Calculations on orthorhombic silicon disulfide (at 2 GPa) with r2SCAN yield an electron band mass of 0.68 m₀.
With PBE+D3(BJ), we obtain for As3Se2S (space group P-3m1, trigonal) (at 20 GPa) an average volume per atom of 16 Å³/atom.
With PET-OMat-S (machine-learned potential), we obtain for Mn3CoNi4 (space group Cmmm, orthorhombic) (+0.8% biaxial strain in the (001) plane) an average volume per atom of 12 Å³/atom.
Calculations on an atomically thin sheet of MoO3 (molybdenum trioxide) (+0.5% biaxial strain in its plane) with PBEsol yield a mean distance to the closest neighbouring atom of 1.762 angstrom, a vertical height h between the lowest and highest atoms of 6.237 angstrom and a minimum distance from Mo to its nearest neighbors of 1.673 angstrom.
With LDA, we obtain for GeSi5N8 (space group R-3m, rhombohedral) (remark: doubtful: it includes the strain energy of another functional's geometry) a formation energy from the elements of -1.1 eV atom⁻¹.
Calculations on Pb3GeSe4 (space group P4/mmm, tetragonal) with r2SCAN yield a density of 7.518 g cm⁻³, a mean distance to the closest neighbouring atom of 2.946 angstrom, a unit-cell parameter a of 4.286 angstrom, a cell length c of 12.14 angstrom and an average distance from the Se site to its 6 nearest neighbors of 3.033 angstrom.
Calculations on InY2AlN4 (space group P-4m2, tetragonal) (-1% uniaxial strain along [100]) with PBEsol (remark: doubtful: the gap is so narrow that the bands may be crossed or inverted) yield a calculated VBM–CBM gap of 0.1 eV.
Experimentally, unstrained Au (Fm-3m) has a band gap of 0 eV (a metal, no gap). With LDA, we obtain for hcp gold (space group P63/mmc, hexagonal) (+1% biaxial strain in the (11-20) plane) a calculated VBM–CBM gap of 0.0 eV.
Experiment gives SnO2 (P42/mnm) a formation enthalpy of -577.6 kJ/mol (298 K). Calculations on SnO2 (tin dioxide) (space group P6222, hexagonal) with PBEsol (remark: doubtful: it includes the strain energy of another functional's geometry) yield a formation energy from the elements of -1.3 eV atom⁻¹.
With PBE, we obtain for rocksalt titanium nitride a density of states N(E) averaged over approximately EF ± 0.2 eV of 0.424 states/eV per atom.
With PW91, we obtain for YPtBi (space group F-43m) a lowest zone-centre optic mode frequency (negative when imaginary) of 108.3 cm-1.
Calculations on YScTaNbO8 (space group P2, monoclinic) with PBEsol yield a calculated VBM–CBM gap of 3.7 eV.
Calculations on TiSiC2 (space group P63mc, hexagonal) with PBEsol (remark: doubtful) yield a harmonic mean of the directional hole effective masses of 1.539 m₀.
Calculations on Au4GaSn (space group R3, rhombohedral) with PBEsol yield a formation energy from the elements of -0.1 eV atom⁻¹.
With PBEsol, we obtain for WMoS3Se (space group P3m1) an electron band mass of 0.56 m₀.
Calculations on Ni2Cu3Al3 (space group P4mm, tetragonal) (at 15 GPa) with PBEsol yield a ΔV/V0 of -8.096 %.
With PET-OMAD-S (machine-learned potential), we obtain for SiSn (space group Pm-3m, cubic) a relative total energy (R3m phase taken as zero) of 231.9 meV per atom.
With PBE, we obtain for wurtzite chromium(II) selenide a formation energy from the elements of -0.2 eV atom⁻¹.
Calculations on In5P4As (space group R3m) (+6.75% shear strain between [0001] and [1-100]) with GFN1-xTB (tight binding) yield an E_strain of 7.256 meV per atom and a σ_shear of 1.278 GPa.
Calculations on an atomically thin sheet of Sn3GeSSe7 (+2% biaxial strain in its plane) with PBE+D3(BJ) (remark: doubtful) yield an E_vac − E_CBM of 5.7 eV.
Experimentally, BN (F-43m) has a volume of 5.91 Å³/atom (diffraction). Calculations on BN (space group F-43m) with PBE+D3 yield an average volume per atom of 6 Å³/atom.
Calculations on WMoSTe3 (space group Pmc21, orthorhombic) (+2% biaxial strain in the (001) plane) with rev-vdW-DF2 yield a harmonic mean of the directional hole effective masses of 1.442 m₀, an E_strain of 9.468 meV per atom and a mean biaxial stress (tension positive) of 3.172 GPa.
Calculations on AuIn2 (space group P-3m1, trigonal) with PBEsol (remark: doubtful) yield a mean Fermi velocity ⟨vF⟩ of 10.64 10⁵ m/s.
With LDA (VWN), we obtain for WMoTe4 (space group P-6m2, hexagonal) (-1% biaxial strain in the (0001) plane) a calculated smallest valence-to-conduction band gap at the same k-point of 1.005 eV.